Band gap: calculated and measured

Sc2Ni (Fd-3m). In the lab it is 0 eV (fcc, a metal, no gap). Calculations give 0.00 eV with r2SCAN+rVV10 and 0.00 eV with DFT (r2SCAN).

Sr2ZnGe2OS6 (P-421m). Experiment gives 3.3 eV (powder, 295 K, diffuse reflectance). Calculations give 2.27 eV with DFT (LDA), 4.12 eV with DD-PBE0, 3.59 eV with hybrid DFT (HSE06), 2.87 eV with DFT (r2SCAN) and 2.28 eV with DFT-PBEsol.

SrPd2As2 (I4/mmm). Measurements give 0 eV (a metal, no gap). Calculations give 0.00 eV with DFT-PBE, 0.00 eV with PBEsol+DMFT, 0.00 eV with DFT-PBEsol, 0.00 eV with AM05 and 0.00 eV with DFT (r2SCAN).

Nb3P (P42/n). Measurements give 0 eV (Ti3P type (tP32), a metal, no gap). Calculations give 0.00 eV with DFT (r2SCAN).

α-BiBr. Measurements give 0.22 eV (infrared absorption at room temperature) and 0.26 eV (4.2 K, scanning tunnelling spectroscopy away from step edges). Calculations give 0.74 eV with r2SCAN+rVV10, 1.01 eV with hybrid DFT (HSE06) and 0.82 eV with r2SCAN+D4.

spinel HgIn2S4. Experiment gives 2.0 eV (spinel, 300 K, direct, optical) and 1.64 eV (300 K, optical transmission). Calculations give 0.32 eV with DFT-PBE, 1.49 eV with GW (G0W0@r2SCAN), 0.37 eV with DFT (LDA), 1.48 eV with hybrid DFT (HSE06) and 0.93 eV with DFT (r2SCAN).

tetragonal SnO. Measurements give 0.7 eV (indirect, approximate). Calculations give 0.50 eV with DFT-PBE, 0.19 eV with DFT (LDA), 0.44 eV with hybrid DFT (HSE06), 0.37 eV with DFT (r2SCAN) and 0.00 eV with DFT-PBEsol.

Cs2NaFeCl6 double perovskite (Fm-3m). Experiment gives 2.48 eV (optical gap, at 90 K, by optical absorption, on a single crystal) and 2.48 eV (cubic ordered double perovskite, single crystal, 90 K, optical absorption). Calculations give 3.11 eV with hybrid DFT (HSE06), 0.53 eV with DFT (LDA), 0.66 eV with DFT-PBEsol, 1.66 eV with DFT (r2SCAN) and 2.68 eV with B1WC.